Formula, Space group, Case, Theory, Remark, Result, experiment
Cr2MnSe6Si, R3, -, DFT-PBEsol, -, average volume per atom 19.3 A^3/atom, -
GeC, P63/mmc, -1.2% uniaxial strain along [0001], DFT (LDA), without LO-TO splitting, highest phonon wavenumber at q = 0 (without LO–TO splitting) 893 cm^-1, -
AgNi8CuSn2, P3m1, -, DFT (r2SCAN), -, average volume per atom 12.6 A^3/atom, -
Cd2MgTe6Zn3, P3m1, -, r²SCAN+D3(BJ), doubtful: it includes the strain energy of another functional's geometry, E_form -0.59 eV atom⁻¹, -
Fe3Pd3Mn2, Pmmm, -, BEEF-vdW, not the ground state, calculated electronic band gap 0.00 eV, -
Co3NbRuTa, R3m, under biaxial strain of +1.6% in the (11-20) plane, MACE-MPA-0 (machine-learned potential), -, average volume per atom 13.7 A^3/atom, -
FeLuSi, Pnma, lattice fixed to that of ScFeSi, DFT (r2SCAN), -, ⟨d_NN⟩ 2.434 Å; average distance from the Lu site to its 16 nearest neighbors 2.972 Å, -
Cu2PbSeSnTe3, Ama2, lattice fixed to that of Cu2CdSnSeTe3, DFT-PBEsol, -, calculated smallest direct gap 0.421 eV, -
Cu3GeTe2, P63/mmc, -, r²SCAN+rVV10, -, E_form 0.03 eV atom⁻¹, -
In3S4, C2/m, -, rVV10, -, average volume per atom 24.2 A^3/atom, In3S4 (Fd-3m): volume = 22.02 Å³/atom (diffraction)
CrF4Pb, C2/m, -, DFT-PBEsol, -, effective mass of electrons 0.58 m_0, -
Sc2InO, R-3m, -, MACE-MPA-0 (machine-learned potential), -, wavenumber of the lowest-lying optical phonon at the Brillouin zone centre (negative if imaginary) 94.73 cm^-1, -
MgNi2Zr, P4/mmm, "P4/mmm ordered phase, 33% dissimilar pairs", EAM (force field), -, E − E(Fm-3m ordering) -95.00 meV/atom, -
AgAsIn2S2, I-4m2, -, MS2, -, E_form -0.34 eV atom⁻¹, -
GaInPSb, Pmmm, -, PET-OMAD-S (machine-learned potential), -, E_form 0.20 eV atom⁻¹, -
zirconium disilicide, P6222, -, DFT (r2SCAN), -, ρ 4.909 g/cm³; ⟨d_NN⟩ 2.696 Å; cell parameter a 5.000 Å; c-axis length 6.907 Å; average distance from the Zr site to its 10 nearest neighbors 2.829 Å, ZrSi2 (phase not stated): density = 4.88 g/cm³ (orthorhombic)